Simulation summary

Q: What does Tersoff (force field) give for Ge<sub>5</sub>Si<sub>9</sub> (space group #160)?
A: The elastic modulus C<sub>44</sub> is 48.76 GPa, the Voigt-Reuss-Hill Poisson ratio ν<sub>VRH</sub> is 0.246, the empirical-model Hv is 8.262 GPa, the polycrystalline P-wave velocity is 6.817 km s⁻¹, the v<sub>t</sub> (polycrystal) is 3.957 km s⁻¹ and the Debye temperature Θ<sub>D</sub> from the average sound velocity is 474.6 K.

Task: estimate the PBE+U result for Cd<sub>4</sub>EuPd (space group #63).
Answer: max. atomic spin moment m<sub>s</sub> 6.750 μB

Task: estimate the LDA (VWN) result for cubic lead(II) titanate (starting from the Pm-3m structure).
Answer: computed energy gap 1.55 eV

Task: estimate the GGA-PBE result for ordered Al<sub>0.25</sub>In<sub>0.75</sub>Bi (space group #215).
Answer: crystallographic density D<sub>x</sub> 6.537 g/cm^3, mean nearest-neighbor separation 2.869 Å, lattice constant a 6.744 Å and average distance from the Bi site to its 4 nearest neighbors 2.921 Å

Task: estimate the GGA-PBE result for HfSi<sub>3</sub>Ti<sub>2</sub>V<sub>2</sub> (space group #47).
Answer: density of electronic states g(E) within roughly 0.2 eV on either side of the Fermi level 0.781 states/eV per atom

Task: estimate the GGA-PBEsol result for zinc germanium dinitride (space group #46) (under 15 GPa pressure).
Answer: density of electronic states g(E) within roughly 0.2 eV on either side of the Fermi level 0.064 states/eV per atom

Task: estimate the r²SCAN result for ordered Mg<sub>0.5</sub>Cd<sub>0.5</sub>Te (space group #156) (remark: without LO-TO splitting).
Answer: top zone-centre optical mode 246 cm⁻¹

Task: estimate the PET-OMAD-S+D3(BJ) (machine-learned potential) result for CuAu-ordered AlGaAs2 (space group P-4m2) (+1% uniaxial strain along [100]).
Answer: volume per atom 22.3 Å^3/atom

Q: What does GGA-PBEsol give for ordered Zr<sub>0.25</sub>Ti<sub>0.75</sub>Si (space group #6) (biaxially strained by +1% in the (100) plane)?
A: The longest Si bond length in the first coordination shell is 2.861 Å and the out-of-plane strain normal to (100) is -0.596 %.

Task: estimate the PET-OMAD-S+D3(BJ) (machine-learned potential) result for Mg<sub>3</sub>Se<sub>2</sub>Te (space group #186).
Answer: lowest q = 0 optical phonon frequency ν<sub>opt</sub> (minus sign if imaginary) 21.95 cm⁻¹

Task: estimate the vdW-DF-C09 result for Cl<sub>6</sub>CuInRb<sub>2</sub> (space group #225).
Answer: density of electronic states g(E) within roughly 0.2 eV on either side of the Fermi level 0.165 states/eV per atom

Q: What does GGA-PBE give for Ni<sub>5</sub>Sn<sub>5</sub>V<sub>4</sub>Zr (space group #160)?
A: The E<sub>form</sub> is -0.17 eV per atom.

Q: What does CHGNet 0.3.0 (machine-learned potential) give for LiMg (space group #187) (biaxially strained by -0.75% in the (10-10) plane)?
A: The volume per atom is 21.0 Å^3/atom.

Task: estimate the GGA-PBEsol result for Ca2InTaO6 (space group I4/m).
Answer: E<sub>form</sub> -2.74 eV per atom

Task: estimate the LDA result for IrMo<sub>3</sub>O<sub>8</sub> (space group #148) (biaxially strained by -2.4% in the (0001) plane).
Answer: density of electronic states g(E) within roughly 0.4 eV on either side of the Fermi level 0.610 states/eV per atom, spin polarization near the Fermi level 15.12 % and max. atomic spin moment m<sub>s</sub> 0.886 μB

In the lab, AgNO2 (Imm2) shows a = 3.528, b = 6.172, c = 5.181 Å (diffraction, on the paper's own axes). In the lab, unstrained AgNO2 (Imm2) shows a density of 4.45 g/cm³ (293 K).
Q: What does r2SCAN+D3(BJ) give for silver(I) nitrite (space group #44) (+2.4% [100] uniaxial strain)?
A: The lattice constant a is 3.279 Å, the lattice constant b is 6.285 Å, the unit-cell parameter c is 5.122 Å, the crystallographic density D<sub>x</sub> is 4.842 g/cm^3, the mean nearest-neighbor separation is 1.503 Å and the avg. transverse strain ε<sub>T</sub> is -0.559 %.